Computed values

Formula  Space group  System  Method  Remark  Result  experiment
PuCu2Si2  I4/mmm  -  r2SCAN+SOC  -  magnetization M 0.0 μB/atom  -
AuSbSe  C2/m  under an applied pressure of 4 GPa  DFT-HSE06  -  theoretical electronic band gap 0.0 eV  -
ScZr2Au3Al3  Amm2  -  HISS+SOC  -  theoretical electronic band gap 0.0 eV  -
CuAgSi4P6  Cm  -  vdW-DF-cx  -  theoretical electronic band gap 0.0 eV  -
Hf3TiBi2As2  P-6m2  -  vdW-DF3-opt1  doubtful: it includes the strain energy of another functional's geometry  relative energy vs. P3m1 ordering 1.802 meV atom⁻¹  -
In3GaAs2Sb2  Pmm2  -  PET-OMat-S (machine-learned potential)  -  bulk modulus B0 44 GPa  -
Ca2SrAl2As4  C2/m  +2.25% shear, axes [001] and [010]  DFT-PBEsol  -  mean nearest-neighbor separation 2.650 Å; shortest center-to-vertex distance in the As coordination polyhedron 2.441 Å; maximum first-shell As–neighbour separation r_max 2.575 Å  -
Y2Nb3FeGe4  C222  constrained to the Y2TaNb3Ge4 lattice  DFT-r2SCAN  -  magnetization M 0.3 μB/atom  -
C10H5Cl2NO2  P-1  under an applied pressure of 3 GPa  HSE06+D3  -  cell volume per atom 10 A^3/atom  C10H5Cl2NO2 (P-1) at ambient pressure: volume 11.82 Å³/atom (173 K, diffraction)
PbHg5S2Te4  P3m1  -  DFT-PBEsol  -  cell volume per atom 33 A^3/atom  -
indium(II) selenide (InSe)  -  two-dimensional (2D) nanosheet, uniaxially strained by +0.8% along a shortest lattice vector  vdW-DF-C09  -  theoretical electronic band gap 1.5 eV  -
CoFe  Pnma  -  r2SCAN+rVV10  -  N(E) within ~0.2 eV of EF 0.620 states/eV per atom; spin polarization near the Fermi level -58.98 %; largest atomic spin magnetic moment 2.960 Bohr magnetons  CoFe (Pm-3m): ordered moment 2.9 μB (for Fe, ordered alloy, neutron diffraction and magnetometer)
CoNiGe2  P21/m  -  DFT (LDA)  doubtful: it includes the strain energy of another functional's geometry  formation energy -0.3 eV per atom  -
trisilver arsenate (Ag3AsO4)  R3c  uniaxial [11-20] strain of +1%, laterally clamped  CAM-B3LYP  -  theoretical electronic band gap 4.5 eV  unstrained Ag3AsO4 (P-43n): band gap 1.55 eV (powder, diffuse reflectance)
Nb3CoFe2  P4/mmm  -  DFT-PBEsol  -  magnetization M 0.6 μB/atom  -
murdochite-type Mg6MnO8  -  uniaxial strain ∥ [001]: +0.5%  DFT-PBEsol  -  volumetric mass density 3.720 g/cc; mean nearest-neighbor separation 2.007 Å; shortest center-to-vertex distance in the O coordination polyhedron 1.911 Å; maximum first-shell O–neighbour separation r_max 2.109 Å; average transverse strain -0.116 %  -
Ti3Mo5  P4/mmm  +2.4% biaxial strain parallel to (110), zero out-of-plane strain  DFT-r2SCAN  -  theoretical electronic band gap 0.0 eV  -
La2FeSn  Pnma  -  HSE12s  -  N(E) within ~0.4 eV of EF 0.608 states/eV per atom  -
RhMn3Ag2  Pm  -  DFT-PBEsol  -  N(E) within ~0.2 eV of EF 0.690 states/eV per atom; spin polarization near the Fermi level -12.83 %; largest atomic spin magnetic moment 3.724 Bohr magnetons  -
selenium(VI) oxide (SeO3)  P6322  -  TASK  -  reflectivity R(λ = 589 nm) 21.51 %; index of refraction at 589 nm 2.634; extinction coefficient at 589 nm 0.468; index of refraction at 193 nm 2.310; extinction coefficient at 193 nm 0.473  -
CaNiO2  P4/mmm  under an applied pressure of 8 GPa  DFT-PBEsol  -  N(E) within ~0.2 eV of EF 0.579 states/eV per atom  -
Pt3Zn4  R-3m  -  r2SCAN+rVV10  -  formation energy -0.5 eV per atom  -
CO2  R-3m  -  DFT (LDA)  -  C13 2.50 GPa; C33 42.06 GPa; C44 4.63 GPa; Poisson's ratio (Voigt–Reuss–Hill average) 0.294  CO2 (Pa-3): Poisson's ratio 0.26 (80 K)
Zr2AgNiCu2In2  P-4m2  -  DFT-HSE06  -  theoretical electronic band gap 0.0 eV  -
lanthanum yttriate (LaYO3)  R-3  61% unlike-species pairs, R-3 ordering  SevenNet-l3i5+D3(BJ) (machine-learned potential)  -  cell volume per atom 16 A^3/atom  -
PuCo3  R-3m  -  DFT (LDA)  doubtful  N(E) within ~0.4 eV of EF 2.076 states/eV per atom; spin polarization near the Fermi level 67.12 %; largest atomic spin magnetic moment 4.430 Bohr magnetons  -
Rb2SnClBr5  I4mm  -  r2SCAN0  -  E_onset (α = 10 μm⁻¹) 4.758 eV; reflectivity R(λ = 589 nm) 7.784 %; index of refraction at 589 nm 1.774; extinction coefficient at 589 nm 0.000; index of refraction at 193 nm 1.977; extinction coefficient at 193 nm 0.031  -
Cs2La2TeSe3  P3m1  +3% biaxial strain in the (11-20) plane, other dimensions held  evGW0@r2SCAN  -  theoretical electronic band gap 2.9 eV  -
NbPtSSe3  P3m1  -  rVV10  -  lowest optical phonon frequency at Γ (imaginary shown as negative) 27.01 cm-1  -
L12 PtCo3  -  -  DFT-PBEsol  -  lowest optical phonon frequency at Γ (imaginary shown as negative) 117.4 cm-1  -
Hf3V  Cmcm  -  PET-OMat-S (machine-learned potential)  -  formation energy 0.1 eV per atom  -
chalcopyrite ZnSnP2  I-42d  -  DFT-PBEsol  -  E_onset (α = 10 μm⁻¹) 1.814 eV; reflectivity R(λ = 589 nm) 43.63 %; index of refraction at 589 nm 4.433; extinction coefficient at 589 nm 1.393; index of refraction at 193 nm 1.255; extinction coefficient at 193 nm 2.554  -